- intermetallic Ni5Pd (#155): SevenNet-l3i5 (machine-learned potential) elastic constant C44 55.69 GPa, Poisson's ratio (Hill average) 0.357, longitudinal speed of sound in a polycrystal 5.459 km/s, transverse speed of sound in a polycrystal 2.574 km/s, elastic Debye temperature 380.2 K
- strontium gold platinum silicide SrAuPtSi2 (#119): PET-OMAD-S (machine-learned potential) elastic constant C44 62.94 GPa, Poisson's ratio (Hill average) 0.304, longitudinal speed of sound in a polycrystal 4.176 km/s, transverse speed of sound in a polycrystal 2.216 km/s, elastic Debye temperature 278.2 K
- Ti2RhNi (P4/mmm): PET-OMat-S (machine-learned potential) elastic constant C44 51.02 GPa, Poisson's ratio (Hill average) 0.389, longitudinal speed of sound in a polycrystal 5.462 km/s, transverse speed of sound in a polycrystal 2.331 km/s, elastic Debye temperature 323.5 K
- silver magnesium rhodium hydride AgMgRhH6 (#216): DFT-PBEsol elastic constant C44 18.44 GPa, Poisson's ratio (Hill average) 0.387, longitudinal speed of sound in a polycrystal 4.402 km/s, transverse speed of sound in a polycrystal 1.892 km/s, elastic Debye temperature 314.7 K
- ordered In0.25Ga0.75Te0.5S0.5 (#156): PET-OMat-S+D3(BJ) (machine-learned potential) elastic constant C44 3.09 GPa, Poisson's ratio (Hill average) 0.387
- scheelite-type SrMoO4 (I41/a): DFT (r2SCAN) elastic constant C44 36.45 GPa, highest zone-centre vibration of the computed cell 896.8 cm⁻¹, Poisson's ratio (Hill average) 0.290, longitudinal speed of sound in a polycrystal 5.091 km/s, transverse speed of sound in a polycrystal 2.768 km/s, elastic Debye temperature 375.5 K [experimental value: C44 34.9 GPa (ultrasound velocities), Poisson's ratio 0.278 (298 K, Hill average from single-crystal elastic constants, ultrasonic pulse), longitudinal speed of sound 5.106 km/s (298 K, Hill average from single-crystal elastic constants, ultrasonic pulse), transverse speed of sound 2.712 km/s (Hill average from single-crystal elastic constants, ultrasonic pulse), Debye temperature 252 K (scheelite, from elastic constants)]
- SrRu2GeAs (#107): PET-OMat-S (machine-learned potential) elastic constant C44 49.71 GPa, Poisson's ratio (Hill average) 0.209, longitudinal speed of sound in a polycrystal 4.492 km/s, transverse speed of sound in a polycrystal 2.726 km/s, elastic Debye temperature 332.0 K
- scandium nitride Sc2N (#141): MACE-MPA-0 (machine-learned potential) elastic constant C44 96.73 GPa, Poisson's ratio (Hill average) 0.218, longitudinal speed of sound in a polycrystal 7.747 km/s, transverse speed of sound in a polycrystal 4.651 km/s, elastic Debye temperature 610.0 K
- intermetallic Ir5Co3 (#123): SevenNet-l3i5 (machine-learned potential) elastic constant C44 209.3 GPa, Poisson's ratio (Hill average) 0.307, longitudinal speed of sound in a polycrystal 4.916 km/s, transverse speed of sound in a polycrystal 2.592 km/s, elastic Debye temperature 365.1 K
- intermetallic Ti2CuAl9 (#164): EAM (force field) elastic constant C44 26.09 GPa, Poisson's ratio (Hill average) 0.319, longitudinal speed of sound in a polycrystal 5.700 km/s, transverse speed of sound in a polycrystal 2.938 km/s, elastic Debye temperature 384.7 K
- ordered Ba0.5Sr0.5AgZn (#164): DFT-PBEsol elastic constant C44 13.91 GPa, Drude plasma energy (mean over directions) 4.603 eV, Drude plasma energy (in the basal plane) 5.238 eV, Drude plasma energy (along c) 2.951 eV, resistivity times mean free path, ρλ (mean over directions) 16.22 10⁻¹⁶ Ω m², resistivity times mean free path, ρλ (in the basal plane) 13.24 10⁻¹⁶ Ω m²
- intermetallic Sr2CaLaIr (#123): PET-MAD-S 1.6 (machine-learned potential) elastic constant C44 17.16 GPa, Poisson's ratio (Hill average) 0.279, longitudinal speed of sound in a polycrystal 3.454 km/s, transverse speed of sound in a polycrystal 1.912 km/s, elastic Debye temperature 186.0 K